{"formula": "monoclinic Hf1 Pt2 Ta1 Te8", "sg": "P2/m", "xc": "PET-MAD-S 1.6 (machine-learned potential)", "remark": "doubtful: it relaxed to a cell whose proportions differ from the given one's by over 8%", "GH [GPa]": 11.16, "Hill Young's modulus EH [GPa]": 29.83, "Voigt-Reuss-Hill Poisson ratio ν_VRH": 0.336, "polycrystalline longitudinal elastic wave velocity vl [km s⁻¹]": 2.313, "transverse elastic wave velocity in the polycrystal [km s⁻¹]": 1.150, "Debye temperature from elastic constants [K]": 125.0}
{"formula": "Ga4Se3S", "sg": "P3m1", "case": "+2% biaxial strain in the (0001) plane, other dimensions held", "xc": "HSE06@PBE", "calculated energy gap [eV]": 1.21}
{"formula": "trigonal In4 S1 Se3", "sg": "P3m1", "case": "+1% biaxial strain in the (0001) plane", "xc": "PBE+D3(BJ)", "ΔE vs. the undeformed cell [meV per atom]": 1.008, "mean biaxial stress (tension positive) [GPa]": 0.744}
{"formula": "tetragonal Ga1 Ge1 Mn1", "sg": "P4/nmm", "case": "+1% biaxial strain in the (100) plane", "xc": "PET-OMat-S (machine-learned potential)", "ΔE vs. the undeformed cell [meV per atom]": 1.353, "mean biaxial stress (tension positive) [GPa]": 1.433}
{"formula": "trigonal Ag1 Co1 Cu1", "sg": "P3m1", "xc": "LDA (VWN)", "remark": "not the ground state", "mean density of states in a window of roughly ±0.2 eV centred on EF [states/eV per atom]": 0.922, "average electron speed at the Fermi level [10⁵ m/s]": 3.506, "DOS spin polarization near EF [%]": -64.71, "largest local spin magnetic moment μ_spin [μ_B]": 1.610}
{"formula": "gallium monoselenide (GaSe)", "case": "freestanding sheet", "xc": "PBE+D3(BJ)", "calculated smallest direct gap [eV]": 2.137}
{"formula": "tetragonal Ba1 Ga1 La1 O4", "sg": "I4mm", "case": "-1.5% uniaxial strain along [001]", "xc": "MACE-MPA-0+D3(BJ) (machine-learned potential)", "ΔE vs. the undeformed cell [meV per atom]": 1.575, "stress along the uniaxial loading direction (positive for tension) [GPa]": -2.411}
{"formula": "NiAs-type manganese monotelluride", "xc": "DFT (PBEsol)", "remark": "doubtful", "mean density of states in a window of roughly ±0.2 eV centred on EF [states/eV per atom]": 0.186}
{"formula": "4H-ZnS", "sg": "P63mc", "xc": "DFT-LDA", "harmonic average of the effective mass of holes over crystal directions [m0]": 0.387, "observed": "ZnS (wurtzite, P63mc): hole mass 0.6 m_e"}
{"formula": "triclinic nickel(II) metaphosphate (NiP2O6)", "sg": "P-1", "xc": "HSE06 hybrid DFT", "calculated energy gap [eV]": 5.07}
{"formula": "tetragonal Al2 Cu1 Ru1", "sg": "P4/mmm", "xc": "DFT (PBE)", "density of states at the Fermi level [states/eV per atom]": 0.306, "average electron speed at the Fermi level [10⁵ m/s]": 6.534}
{"formula": "rhombohedral Cd1 Se2 Zn1", "sg": "R3m", "case": "+1.5% biaxial strain in the (0001) plane", "xc": "DFT (PBEsol)", "remark": "without LO-TO splitting", "highest-frequency Γ mode without LO–TO splitting [cm^-1]": 209}
{"formula": "hexagonal As2 Ba2 Mn2 O1", "sg": "P63/mmc", "xc": "DFT (PBEsol)", "remark": "not the ground state", "compression modulus [GPa]": 55}
{"formula": "tetragonal Ge2 Na1 O6 Y1", "sg": "P4/mmm", "case": "at 4 GPa", "xc": "GW (G0W0@PBE)", "calculated energy gap [eV]": 3.29}
{"formula": "tetragonal Hf1 O6 Sr2 Zr1", "sg": "P4/mmm", "xc": "AM05", "calculated smallest direct gap [eV]": 3.698}
{"formula": "Heusler Co2FeGe", "xc": "DFT-LDA", "average electron speed at the Fermi level [10⁵ m/s]": 2.960, "largest local spin magnetic moment μ_spin [μ_B]": 2.934}
{"formula": "IrCo", "sg": "P63/mmc", "case": "+2.4% biaxial strain in the (0001) plane", "xc": "DFT-LDA", "remark": "not the ground state", "calculated energy gap [eV]": 0.00}
{"formula": "trigonal Bi1 Br1 Sn1", "sg": "P3m1", "xc": "TPSS", "mean density of states in a window of roughly ±0.2 eV centred on EF [states/eV per atom]": 0.433, "average electron speed at the Fermi level [10⁵ m/s]": 7.899}
{"formula": "SnGeO2", "sg": "Cm", "xc": "DFT-LDA", "remark": "doubtful: it includes the strain energy of another functional's geometry", "formation energy [eV atom⁻¹]": -1.29}
{"formula": "orthorhombic Br2 K2 P2 Zn3", "sg": "Ima2", "xc": "PET-MAD-S 1.6 (machine-learned potential)", "mean atomic volume [A^3/atom]": 27.0}
{"formula": "trigonal B1 N2 Sc1", "sg": "P3m1", "xc": "WC", "calculated energy gap [eV]": 1.96}
{"formula": "Cl4 Pb1 Sn1", "case": "freestanding sheet, on the lattice of PbSnBr4", "xc": "DFT (PBE)", "average nearest-neighbor distance ⟨dNN⟩ [angstrom]": 2.916, "out-of-plane distance between the outermost atoms [angstrom]": 2.872, "mean distance between the chlorine site and the 3 closest atoms [angstrom]": 2.931}
{"formula": "NbMoN2", "sg": "P-3m1", "case": "-3% uniaxial strain along [0001]", "xc": "revTPSS", "mean density of states in a window of roughly ±0.2 eV centred on EF [states/eV per atom]": 0.400}
{"formula": "Pd2NCl", "sg": "P-4m2", "xc": "PET-OMat-S (machine-learned potential)", "single-crystal elastic constant C44 [GPa]": 2.15, "Voigt-Reuss-Hill Poisson ratio ν_VRH": 0.434, "polycrystalline longitudinal elastic wave velocity vl [km s⁻¹]": 4.049, "transverse elastic wave velocity in the polycrystal [km s⁻¹]": 1.380, "Debye temperature from elastic constants [K]": 186.0}
{"formula": "As", "sg": "Pm-3m", "xc": "AM05", "mean density of states in a window of roughly ±0.2 eV centred on EF [states/eV per atom]": 0.442}
{"formula": "wurtzite indium monophosphide", "sg": "P63mc", "xc": "GFN1-xTB (tight binding)", "compression modulus [GPa]": 68, "observed": "InP (F-43m): bulk modulus 71 GPa (from measured elastic constants)"}
{"formula": "cubic Co7 Hf6 Zn16", "sg": "Fm-3m", "xc": "DFT (PBE)", "net magnetization [μB/atom]": 0.09}
{"formula": "monoclinic As7 Ga7 P1 Sb1", "sg": "Cm", "xc": "PBE+D4", "mean atomic volume [A^3/atom]": 23.2}
{"formula": "CdSn3S4", "sg": "R-3m", "xc": "DFT (PBE)", "cell parameter a [angstrom]": 4.088, "cell length c [angstrom]": 39.76, "crystal density [g/cm^3]": 5.166, "average nearest-neighbor distance ⟨dNN⟩ [angstrom]": 2.868, "shortest Cd nearest-neighbour distance [angstrom]": 2.796, "maximum first-shell bond length around cadmium [angstrom]": 2.796}
{"formula": "trigonal elemental sulfur (S)", "sg": "P3221", "case": "at 4.5 GPa", "xc": "PBE+D3(BJ)", "cell parameter a [angstrom]": 3.843, "cell length c [angstrom]": 4.454, "crystal density [g/cm^3]": 2.804, "average nearest-neighbor distance ⟨dNN⟩ [angstrom]": 2.087, "shortest S nearest-neighbour distance [angstrom]": 2.087, "maximum first-shell bond length around sulfur [angstrom]": 2.087, "observed": "S (rhombic α, Fddd) at ambient pressure: density 2.07 g/cm³ (293 K)"}
{"formula": "rutile tungsten(IV) oxide", "xc": "DFT (PBEsol)", "cell parameter a [angstrom]": 4.967, "cell length c [angstrom]": 2.676, "crystal density [g/cm^3]": 10.86, "average nearest-neighbor distance ⟨dNN⟩ [angstrom]": 1.969, "shortest O nearest-neighbour distance [angstrom]": 1.969, "maximum first-shell bond length around oxygen [angstrom]": 2.042, "observed": "WO2 (P21/c): density 11.05 g/cm³"}
{"formula": "tetragonal C5 Nb1 Si4", "sg": "I-4m2", "xc": "PET-OMat-S (machine-learned potential)", "compression modulus [GPa]": 197}